rhombohedral Ba1 In1 Pt1 Zn1 (R3m)
functional: r2SCAN+SOC
calculated electronic band gap: 0.00 eV

hexagonal ordered W$_{0.5}$Mo$_{0.5}$S$_{2}$ (P$\bar{6}$m2), +4.5% biaxial strain parallel to (0001)
functional: LDA
remark: doubtful: the gap is so narrow that the bands may be crossed or inverted
calculated electronic band gap: 0.09 eV
experiment: unstrained W0.5Mo0.5S2 (alloy, P63/mmc): band gap 1.4 eV (photoluminescence at ambient conditions)

hexagonal Au2 Ba1 Pd3 (P6/mmm)
functional: MS-B86bl
calculated electronic band gap: 0.00 eV

monoclinic Br1 I1 Sn1 (C2/m)
functional: HSE06
calculated electronic band gap: 2.56 eV

SrCd3O4 (Pm-3m)
functional: TASK
calculated electronic band gap: 0.97 eV

monoclinic Ag3 Ga1 O8 P2 (C2/m)
functional: HSE06
calculated electronic band gap: 3.19 eV

trigonal Cd1 Mg1 S1 Te1 (P3m1)
functional: rMGGAC
calculated electronic band gap: 1.82 eV

monoclinic Mg1 O6 Sr1 W1 Y1 (Cm)
functional: vdW-DF-C09
calculated electronic band gap: 0.00 eV

tetragonal Ba1 Bi2 Mn2 (I4/mmm), under an applied pressure of 0.5 GPa
functional: HISS
calculated electronic band gap: 0.81 eV

In2AlPSb2 (P3m1)
functional: PBEsol
calculated electronic band gap: 0.00 eV

monoclinic Mg2 O3 Zn1 (Cc), -2.4% biaxial strain parallel to (001)
functional: r2SCAN+D4
calculated electronic band gap: 3.15 eV

3R-MoSe2 (R3m), +1.5% uniaxial strain along [1-100], other dimensions held
functional: rVV10
calculated electronic band gap: 0.79 eV
experiment: MoSe2 (3-layer polytype, R3m): optical gap 1.51 eV (nanostructure, 2 layers, photoluminescence)